Simulation summary

r2SCAN meta-GGA predicts that Ba3Sc2TiO8 in C2/m (no spin) has a volume of 14.8 Å³ per atom.

r2SCAN meta-GGA predicts that CoAlSi in P21/m has a volume of 13.4 Å³ per atom.

r2SCAN+rVV10 gives BiIn2GaS6 in P21/m a volume of 23.3 Å³ per atom.

r2SCAN meta-GGA gives monoclinic RuIr₈As₂₃ in #6 a volume of 19.3 Å³ per atom.

Experiment gives GeTe (Fm-3m) a volume of 27.27 Å³/atom (diffraction). r2SCAN+rVV10 predicts that gamma-germanium telluride has a volume of 26.7 Å³ per atom.

r2SCAN+rVV10 predicts that orthorhombic ordered MgTe₀.₇₅S₀.₂₅ in #31 has a volume of 30.3 Å³ per atom.

r2SCAN meta-GGA predicts that tetragonal MnCo₈ in #139 has a volume of 11.1 Å³ per atom.

r2SCAN+rVV10 predicts that CaIn2O4 in Fd-3m has a volume of 14.2 Å³ per atom.

r2SCAN+U gives monoclinic ordered Sr₀.₇₅Ca₀.₂₅V₃O₈ in #12 a volume of 13.9 Å³ per atom.

Measurements on KP (P212121) find a volume of 27.59 Å³/atom (diffraction). r2SCAN+rVV10 predicts that orthorhombic potassium monophosphide (KP) in #19 has a volume of 27.1 Å³ per atom.

Experiment gives PtSe2 (P-3m1) a volume of 20.18 Å³/atom (diffraction). r2SCAN meta-GGA gives rhombohedral platinum diselenide (PtSe₂) in #166 a volume of 24.0 Å³ per atom.

r2SCAN meta-GGA predicts that trigonal FeGa₃₅N₃₆ in #156 has a volume of 11.4 Å³ per atom.

HSE06+D3 gives MgHg2Cd2Te5 in I-4m2 a volume of 33.2 Å³ per atom.

r2SCAN meta-GGA predicts that orthorhombic Ta₂NiRh₅ in #55 has a volume of 14.1 Å³ per atom.

r2SCAN+rVV10 predicts that cubic AcAs in #225 has a volume of 33.0 Å³ per atom.

r2SCAN+rVV10 predicts that monoclinic MgSnAsP in #9 has a volume of 26.0 Å³ per atom.

Measurements on Cs2Cd3Te4 (Ibam) find a volume of 37.08 Å³/atom (diffraction). DFT (PBEsol) gives orthorhombic Cs₂Cd₃Te₄ in #72 a volume of 37.3 Å³ per atom.

r2SCAN meta-GGA gives cubic Mg₆HfS₈ in #225 a volume of 18.9 Å³ per atom.

r2SCAN meta-GGA predicts that Fe13Ge3 in Pm-3m has a volume of 12.0 Å³ per atom.

r2SCAN meta-GGA gives half-Heusler ScRhTe a volume of 20.6 Å³ per atom.

In the lab, ScAs (Fm-3m) shows a volume of 20.39 Å³/atom (diffraction). r2SCAN+rVV10 gives NaCl-type scandium arsenide a volume of 20.3 Å³ per atom.

r2SCAN meta-GGA predicts that orthorhombic Al₈SnO₁₄ in #26 has a volume of 12.0 Å³ per atom.

r2SCAN meta-GGA predicts that Ni32SiN16 in I4/mmm (no spin) has a volume of 9.3 Å³ per atom.

r2SCAN meta-GGA gives HfTa3N6 in P21/m a volume of 10.2 Å³ per atom.

In the lab, Mo9Se11 (P63/m) shows a volume of 23.29 Å³/atom (293 K, diffraction). r2SCAN meta-GGA predicts that hexagonal Mo₉Se₁₁ in #176 has a volume of 24.1 Å³ per atom.

DFT (PBEsol) gives tetragonal AgCd₂AlS₄ in #121 a volume of 22.6 Å³ per atom.

r2SCAN meta-GGA gives monoclinic HfTi₃N in #12 a volume of 15.8 Å³ per atom.

HSE06 hybrid DFT gives orthorhombic Sr₂Zn₃O₅ in #71 a volume of 13.0 Å³ per atom.

Measurements on Na2Mg(CO3)2 (R-3) find a volume of 10.52 Å³/atom (diffraction). r2SCAN meta-GGA gives eitelite Na₂Mg(CO₃)₂ a volume of 10.3 Å³ per atom.

r2SCAN meta-GGA gives orthorhombic Zr₂Tc in #63 a volume of 19.6 Å³ per atom.

In experiments on LiSrB3S6 (Cc), the volume is 20.75 Å³/atom (diffraction). r2SCAN+rVV10 gives monoclinic LiSrB₃S₆ in #9 a volume of 20.5 Å³ per atom.

r2SCAN+rVV10 predicts that Cd8Zn23FeTe32 in P-42m has a volume of 29.6 Å³ per atom.